DFT results

HSE06 run on K2UTiO6 (space group #12) finished: theoretical minimum vertical gap between the valence and conduction bands = 3.69 eV
HSE06 run on CsVOF4 (space group P4) finished: theoretical minimum vertical gap between the valence and conduction bands = 5.33 eV
HSE06 run on LiCaCl3 (space group #161) finished: theoretical minimum vertical gap between the valence and conduction bands = 7.27 eV
HSE06 run on K2PdTe (space group Cmcm) finished: theoretical minimum vertical gap between the valence and conduction bands = 1.50 eV
HSE06 run on LiBe2AlC2 (space group R3m) finished: theoretical minimum vertical gap between the valence and conduction bands = 2.68 eV
r²SCAN+rVV10 run on PbGe2Se3 (space group #9) finished: theoretical minimum vertical gap between the valence and conduction bands = 1.25 eV
HSE06 run on CuCoO2 (space group #194) finished: theoretical minimum vertical gap between the valence and conduction bands = 3.14 eV
r2SCAN run on CsSbAsF7 (space group P1) finished: theoretical minimum vertical gap between the valence and conduction bands = 5.28 eV
HSE06 run on FeGa3As4 (space group #115) finished: theoretical minimum vertical gap between the valence and conduction bands = 1.50 eV
HSE06 run on Li4CaSeS2 (space group #166) finished: theoretical minimum vertical gap between the valence and conduction bands = 4.72 eV, crystal density = 2.42 g/cm³, energy relative to the most stable decomposition products = 9 meV atom⁻¹
r2SCAN run on PoCl4 (space group #141) finished: theoretical minimum vertical gap between the valence and conduction bands = 1.97 eV
HSE06 run on RbNbO2 (space group #194) finished: theoretical minimum vertical gap between the valence and conduction bands = 2.21 eV, crystal density = 6.51 g/cm³, energy relative to the most stable decomposition products = 171 meV atom⁻¹
HSE06 run on SrB2S4 (space group #9) finished: theoretical minimum vertical gap between the valence and conduction bands = 3.55 eV
HSE06 run on LiAlSiS4 (space group #16) finished: theoretical minimum vertical gap between the valence and conduction bands = 4.40 eV
HSE06 run on CsTi2O3F3 (space group #216) finished: theoretical minimum vertical gap between the valence and conduction bands = 5.54 eV, crystal density = 4.06 g/cm³, energy relative to the most stable decomposition products = 11 meV atom⁻¹
HSE06 run on CaSn3GeTe5 (space group #8) finished: theoretical minimum vertical gap between the valence and conduction bands = 0.83 eV
r2SCAN run on NaTh2ScBi4 (space group R-3m) finished: theoretical minimum vertical gap between the valence and conduction bands = 0.71 eV
HSE06 run on MgBr2 (space group #164) finished: theoretical minimum vertical gap between the valence and conduction bands = 5.58 eV [measured: band gap = 8.2 eV]
HSE06 run on ZrTiO4 (space group P2/c) finished: theoretical minimum vertical gap between the valence and conduction bands = 5.09 eV [measured: ZrTiO4 (alloy, Pbcn): band gap = 3.65 eV (diffuse reflectance at room temperature)]
HSE06 run on BaCeO3 (space group Pnma) finished: theoretical minimum vertical gap between the valence and conduction bands = 4.13 eV [measured: band gap = 4.1 eV (optical absorption)]
HSE06+D3 run on Hg2ICl (space group #107) finished: theoretical minimum vertical gap between the valence and conduction bands = 3.37 eV, crystal density = 7.56 g/cm³, energy relative to the most stable decomposition products = 13 meV atom⁻¹
HSE06 run on Tl2Sn2Te3 (space group C2/m) finished: theoretical minimum vertical gap between the valence and conduction bands = 0.81 eV
HSE06 run on Na2NiO2 (space group #71) finished: theoretical minimum vertical gap between the valence and conduction bands = 3.59 eV
HSE06+D3 run on NaAlSe2 (space group #140) finished: theoretical minimum vertical gap between the valence and conduction bands = 3.89 eV, crystal density = 4.06 g/cm³, energy relative to the most stable decomposition products = 6 meV atom⁻¹
HSE06 run on BaSrO2 (space group #59) finished: theoretical minimum vertical gap between the valence and conduction bands = 3.63 eV, crystal density = 5.58 g/cm³, energy relative to the most stable decomposition products = 22 meV atom⁻¹
HSE06 run on CuTaTe5 (space group #82) finished: theoretical minimum vertical gap between the valence and conduction bands = 0.71 eV
r2SCAN run on half-Heusler NbIrGe finished: theoretical minimum vertical gap between the valence and conduction bands = 1.48 eV
HSE06 run on AuSbBr4 (space group C2) finished: theoretical minimum vertical gap between the valence and conduction bands = 2.94 eV
HSE06 run on Rb3H2(OH) (space group Cmc21) finished: theoretical minimum vertical gap between the valence and conduction bands = 4.71 eV
PBEsol run on Rb2TlSn3F9 (space group #38) finished: theoretical minimum vertical gap between the valence and conduction bands = 3.49 eV, theoretical band gap including spin-orbit coupling = 3.11 eV
HSE06 run on NaHfF5 (space group #15) finished: theoretical minimum vertical gap between the valence and conduction bands = 9.07 eV
r2SCAN run on PdAu2O4 (space group #65) finished: theoretical minimum vertical gap between the valence and conduction bands = 0.47 eV